## orthorhombic Fe2CoNi [F222]
PBEsol results
density of states within about 0.4 eV of the Fermi level: 1.081 states/eV per atom
spin polarisation near the Fermi level: -28.18 %
highest zone-centre vibration of the computed cell: 327.8 cm⁻¹
largest spin moment on one atom: 2.576 μB

## tetragonal MgZnO2 [P4/nmm], under uniaxial strain of +1.5% in the [100] direction
rigid-ion Morse (force field) results
volume: 9.4 Å³ per atom

## rhombohedral Al4BNP4 [R3m]
PET-OMAD-S (machine-learned potential) results
formation energy: -0.44 eV per atom

## Ag2Cu3Ge [R-3m]
PET-OMat-S (machine-learned potential) results
elastic constant C44: 36.30 GPa
Poisson's ratio (Hill average): 0.341
longitudinal speed of sound in a polycrystal: 4.132 km/s
transverse speed of sound in a polycrystal: 2.029 km/s
elastic Debye temperature: 277.7 K

## monoclinic SrGa4O7 [C2/c]
r2SCAN results
volume: 14.2 Å³ per atom
measured: volume = 14.11 Å³/atom (diffraction)

## tetragonal InGa2PBi2 [I-4m2]
PBEsol results
elastic constant C33: 68.92 GPa
elastic constant C44: 23.66 GPa
Poisson's ratio (Hill average): 0.323
longitudinal speed of sound in a polycrystal: 3.322 km/s
transverse speed of sound in a polycrystal: 1.700 km/s
elastic Debye temperature: 183.9 K

## CsRbGeCl4 [I4mm], +1% uniaxial strain along [110]
TPSSh results
volume: 33.5 Å³ per atom

## tetragonal Rb2TeBr4 [I4/mmm]
PBEsol results
electron effective mass: 0.60 electron masses

## tetragonal WMoPt2 [I4/mmm]
AM05 results
density of states within about 0.2 eV of the Fermi level: 0.766 states/eV per atom
mean Fermi velocity: 3.888 10⁵ m/s

## Ti6PdSn [Pm-3]
PET-MAD-S 1.6 (machine-learned potential) results
lowest optical phonon at the zone centre (negative if imaginary): 117.1 cm⁻¹

## hexagonal LaIr3Ni2 [P6/mmm]
PBEsol results
density of states within about 0.2 eV of the Fermi level: 0.861 states/eV per atom
shear modulus (Hill average): 93.80 GPa
Young's modulus (Hill average): 246.5 GPa
elastic constant C11: 338.2 GPa
elastic constant C12: 179.2 GPa
elastic constant C13: 146.2 GPa

## monoclinic Cd2Hg2Se2STe [Pm]
r2SCAN results
density: 6.590 g/cm³
mean distance to the nearest neighbour: 2.634 Å
lattice constant a: 7.160 Å
lattice constant b: 4.383 Å
lattice constant c: 7.577 Å
β of the conventional cell: 90.07 °